We ran PBEsol on In2GaAlP4 (space group Cm) and found that its lattice constant a is 13.31 Å, its lattice constant b is 4.007 Å, its lattice constant c is 6.932 Å, its density is 4.106 g/cm³, its mean distance to the nearest neighbour is 2.405 Å and its β of the conventional cell is 100.0 °.
We ran rev-vdW-DF2 on Ge4SSe3 (space group Pm) and found that its lattice constant a is 4.371 Å, its lattice constant b is 3.840 Å, its lattice constant c is 10.88 Å, its density is 5.088 g/cm³, its mean distance to the nearest neighbour is 2.543 Å and its β of the conventional cell is 90.36 °.
When Co3Pd (space group Imm2) is calculated with PBEsol, the lattice constant a is 2.565 Å, the lattice constant b is 8.197 Å, the lattice constant c is 4.400 Å, the density is 10.17 g/cm³, the mean distance to the nearest neighbour is 2.482 Å and the mean distance from Pd to its 12 nearest neighbours is 2.546 Å.
We ran PBE+D3(BJ) on a freestanding sheet of SbGaSe2S (parallel-stacked bilayer, Se on top of Se) and found that its lattice constant a is 3.827 Å, its mean distance to the nearest neighbour is 2.626 Å, its height between the outermost atoms is 15.38 Å and its spacing of the two layers' centres is 9.069 Å.
When a freestanding sheet of SnTe2 (bilayer, one layer rotated by 180°, Te directly above Sn) is calculated with PBE+D3(BJ), the lattice constant a is 4.137 Å, the mean distance to the nearest neighbour is 2.972 Å, the height between the outermost atoms is 9.571 Å and the spacing of the two layers' centres is 6.035 Å.
When a freestanding sheet of GeSb2S4 (bilayer, one layer rotated by 180°, S over deeper-lying S) is calculated with rev-vdW-DF2, the lattice constant a is 3.848 Å, the mean distance to the nearest neighbour is 2.657 Å, the height between the outermost atoms is 22.85 Å and the spacing of the two layers' centres is 12.82 Å.
When a freestanding sheet of SiTe2 (bilayer, parallel stacking, Te above subsurface Te) is calculated with PBE+D3(BJ), the lattice constant a is 3.746 Å, the mean distance to the nearest neighbour is 2.709 Å, the height between the outermost atoms is 9.859 Å and the spacing of the two layers' centres is 6.596 Å.
When a freestanding sheet of B2CTe (bilayer, one layer rotated by 180°, B directly above Te) is calculated with rev-vdW-DF2, the lattice constant a is 3.069 Å, the mean distance to the nearest neighbour is 1.800 Å, the height between the outermost atoms is 9.341 Å and the spacing of the two layers' centres is 6.224 Å.
When MnSSe (space group P2/m) is calculated with rev-vdW-DF2, the lattice constant a is 5.635 Å, the lattice constant b is 3.346 Å, the lattice constant c is 5.885 Å, the density is 4.968 g/cm³, the mean distance to the nearest neighbour is 2.365 Å and the β of the conventional cell is 90.58 °.
We ran PBE+D3(BJ) on a sheet of VSSe (two layers, turned 180°, Se over V) and found that its lattice constant a is 3.223 Å, its mean distance to the nearest neighbour is 2.386 Å, its height between the outermost atoms is 9.004 Å and its spacing of the two layers' centres is 5.941 Å.
When GaAlN2 (space group Pmc2_1) is calculated with PBEsol, the lattice constant a is 3.148 Å, the lattice constant b is 5.441 Å, the lattice constant c is 5.097 Å, the density is 4.745 g/cm³, the mean distance to the nearest neighbour is 1.905 Å and the mean distance from Ga to its 4 nearest neighbours is 1.948 Å.
When TiVCN (space group P4/mmm) is calculated with PBEsol, the lattice constant a is 2.966 Å, the lattice constant c is 4.134 Å, the density is 5.700 g/cm³, the mean distance to the nearest neighbour is 2.067 Å and the mean distance from Ti to its 6 nearest neighbours is 2.087 Å.
We ran PBE+D3(BJ) on a freestanding sheet of InGaS2 (bilayer, one layer rotated by 180°, S directly above Ga) and found that its lattice constant a is 3.732 Å, its mean distance to the nearest neighbour is 2.446 Å, its height between the outermost atoms is 12.83 Å and its spacing of the two layers' centres is 7.893 Å.
We ran PBE+D3(BJ) on a sheet of WSTe and found that its lattice constant a is 3.329 Å, its mean distance to the nearest neighbour is 2.526 Å and its height between the outermost atoms is 3.408 Å.
When a freestanding sheet of PtSSe (two monolayers in the same orientation, selenium above sulfur) is calculated with PBE+D3(BJ), the lattice constant a is 3.620 Å, the mean distance to the nearest neighbour is 2.444 Å, the height between the outermost atoms is 8.652 Å and the spacing of the two layers' centres is 6.074 Å.
When a freestanding sheet of SbGaSe2Te (bilayer, 180° twist, Se on top of Se) is calculated with PBE+D3(BJ), the lattice constant a is 3.924 Å, the mean distance to the nearest neighbour is 2.762 Å, the height between the outermost atoms is 16.16 Å and the spacing of the two layers' centres is 9.531 Å.
We ran PBE on rock salt HfN (space group Fm-3m) and found that its lattice constant a is 4.534 Å, its density is 13.71 g/cm³, its mean distance to the nearest neighbour is 2.267 Å and its mean distance from Hf to its 6 nearest neighbours is 2.267 Å. When it is measured, a = 4.52 Å (fcc) and the density is 14 g/cm³.
When wurtzite CdSe (space group P6_3mc) is calculated with PBEsol, the lattice constant a is 4.296 Å, the lattice constant c is 7.013 Å, the density is 5.672 g/cm³, the mean distance to the nearest neighbour is 2.629 Å and the mean distance from Cd to its 4 nearest neighbours is 2.630 Å. When it is measured, a = 4.3, c = 7.02 Å (hexagonal, single crystal) and the density is 5.653 g/cm³.
When a freestanding sheet of TiS2 (bilayer, one layer rotated by 180°, S directly above Ti) is calculated with PBE+D3(BJ), the lattice constant a is 3.362 Å, the mean distance to the nearest neighbour is 2.412 Å, the height between the outermost atoms is 8.593 Å and the spacing of the two layers' centres is 5.724 Å.
When a sheet of Sb2Se2Te (two layers, parallel, Se over Se) is calculated with PBE+D3(BJ), the lattice constant a is 4.092 Å, the mean distance to the nearest neighbour is 2.908 Å, the height between the outermost atoms is 16.57 Å and the spacing of the two layers' centres is 9.612 Å.
When a freestanding sheet of C (untwisted bilayer, C facing a hollow of the other layer) is calculated with rev-vdW-DF2, the lattice constant a is 2.465 Å, the mean distance to the nearest neighbour is 1.423 Å, the height between the outermost atoms is 3.366 Å and the spacing of the two layers' centres is 3.365 Å.
We ran rev-vdW-DF2 on a freestanding sheet of HgGeSe2 (bilayer, 180° twist, Se on top of Se) and found that its lattice constant a is 4.137 Å, its mean distance to the nearest neighbour is 2.624 Å, its height between the outermost atoms is 13.22 Å and its spacing of the two layers' centres is 8.381 Å.
When a sheet of WS2 is calculated with PBE+D3(BJ), the lattice constant a is 3.159 Å, the mean distance to the nearest neighbour is 2.411 Å and the height between the outermost atoms is 3.153 Å.
When Hf2N (space group P4_2/mnm) is calculated with PBEsol, the lattice constant a is 5.294 Å, the lattice constant c is 3.226 Å, the density is 13.62 g/cm³, the mean distance to the nearest neighbour is 2.212 Å and the mean distance from Hf to its 3 nearest neighbours is 2.220 Å.
We ran r²SCAN+rVV10 on a sheet of Ge2Sb2S5 (two layers, turned 180°, S over a deeper S) and found that its lattice constant a is 3.846 Å, its mean distance to the nearest neighbour is 2.668 Å, its height between the outermost atoms is 28.25 Å and its spacing of the two layers' centres is 15.56 Å.
When 1T-TiSe2 is calculated with r²SCAN+D3(BJ), the lattice constant a is 3.535 Å, the lattice constant c is 6.034 Å, the density is 5.234 g/cm³, the mean distance to the nearest neighbour is 2.546 Å and the mean distance from Se to its 3 nearest neighbours is 2.546 Å. In the lab, TiSe2 (P-3m1) shows a = 3.548, c = 5.998 Å (CdI2 type) and a density of 5.26 g/cm³ (hexagonal).
We ran PBEsol on cubic CsSnCl3 (space group Pm-3m) and found that its lattice constant a is 5.504 Å, its density is 3.564 g/cm³, its mean distance to the nearest neighbour is 2.980 Å and its mean distance from Sn to its 6 nearest neighbours is 2.752 Å. When it is measured, a = 5.504 Å (diffraction). When CsSnCl3 (monoclinic, P21/c) is measured, the density is 3.45 g/cm³ (single crystal, directly measured density).
When MnFeNi (space group I4mm) is calculated with PBE (remark: not the ground state), the lattice constant a is 2.444 Å, the lattice constant c is 11.15 Å, the density is 8.451 g/cm³, the mean distance to the nearest neighbour is 2.444 Å and the mean distance from Ni to its 12 nearest neighbours is 2.490 Å.
When a sheet of MgCl2 (two layers, turned 180°, Cl over Cl) is calculated with PBE+D3(BJ), the lattice constant a is 3.622 Å, the mean distance to the nearest neighbour is 2.506 Å, the height between the outermost atoms is 9.164 Å and the spacing of the two layers' centres is 6.399 Å.
When a sheet of GeBiSbTe4 (two layers, parallel, Te over Ge) is calculated with rev-vdW-DF2, the lattice constant a is 4.275 Å, the mean distance to the nearest neighbour is 3.003 Å, the height between the outermost atoms is 25.59 Å and the spacing of the two layers' centres is 14.37 Å.
We ran r²SCAN+D3(BJ) on a sheet of TaS2 and found that its lattice constant a is 3.375 Å, its mean distance to the nearest neighbour is 2.468 Å and its height between the outermost atoms is 3.029 Å.
When a freestanding sheet of NbS2 (untwisted bilayer, S facing a hollow of the other layer) is calculated with PBE+D3(BJ), the lattice constant a is 3.304 Å, the mean distance to the nearest neighbour is 2.468 Å, the height between the outermost atoms is 9.067 Å and the spacing of the two layers' centres is 5.929 Å.